r²SCAN run on Rb2OTe [Cmc21, orthorhombic] finished: calculated Kane energy EP of the lowest direct interband transition = 0.69 eV
GGA-PBEsol run on MgAgZn [Imma, orthorhombic] finished: V/N = 17 Å3/atom
GGA-PBE run on LiGaAl [Cmcm], wavelength: 286, thickness: 10 finished: chroma = 5, flat-surface absorptance averaged over the solar spectrum = 26 %, visible light transmittance of a 10 nm thick film = 7 %, hyperbolic bandwidth = 0.00 eV
r2SCAN+rVV10 run on CaMg2Bi2 [P-3m1, trigonal] finished: maximum eigenvalue of the hole effective-mass tensor = 0.73 mₑ, energy separation to the next band at the valence band maximum = 0.12 eV, minimum energy separation to the next conduction band for states near the CBM = 0.75 eV, smallest energy separation to the next band among states near the valence band maximum = 0.04 eV, heavier-carrier mean m* = 0.31 mₑ, contrast between electron and hole directions = 33.8; vs expt.: hole mass 0.46 m_e (single crystal, density-of-states mass from room-temperature Seebeck and Hall data)
r2SCAN+rVV10 run on Nd3ZrSb5 [P63/mcm, hexagonal] finished: current spin polarization P (majority minus minority) = 0.0 %, root mean square Fermi velocity = 5.21 10⁵ m/s, smallest principal plasma frequency = 2.03 eV, resistivity–mean free path product = 29.1 10⁻¹⁶ Ω m², best-axis resistivity scaling figure of merit ρ0 × λ = 15.4 10⁻¹⁶ Ω m², resistivity times electron mean free path along the axis where the product is largest = 52.7 10⁻¹⁶ Ω m²
r²SCAN run on YCo2SnC [Cmcm, orthorhombic] finished: E_form = -0.3 eV/atom
HSE06 run on Cs2GeS3 [C2/m, monoclinic] finished: calculated Eg^dir = 3.65 eV
r2SCAN with the coupling to phonons run on SrPtCd [Pnma, orthorhombic] finished: r2SCAN Sommerfeld coefficient = 2.94 mJ/(mol K²)
HSE06 run on LiYSn [P63mc, hexagonal] finished: E_form = -0.8 eV/atom
G₀W₀@r2SCAN run on As8O11 [P1, triclinic] finished: calculated minimum direct gap minus fundamental gap from G0W0, excluding exciton binding = 0.20 eV
r2SCAN with independent particles and HSE06's gap run on SnWO4 [P21/c, monoclinic] finished: IPA optical dielectric constant = 5.40, Abbe value = 12.2, spread in the absorption edge across light polarizations = 0.17 eV, theoretical maximum solar cell efficiency for a film 500 nm thick = 2.7 %, optical absorption coefficient α at 589 nm = 0.00 per μm
r²SCAN run on Sc2NS [R-3m, rhombohedral] finished: phonon-limited resistivity at 300 K along the most conductive direction (r2SCAN) = 21.93 μΩ cm, resistivity ratio of the least conductive to the most conductive direction at the r2SCAN level = 1.8, ρph(77 K) from Ziman's formula with r2SCAN = 1.46 μΩ cm, temperature coefficient of resistivity (TCR) due to electron-phonon scattering at 300 K, calculated with r2SCAN = 0.443 % per K, Drude relaxation time at 300 K (r2SCAN) = 10.1 fs, unscreened plasma frequency ωp from the r²SCAN functional = 4.33 eV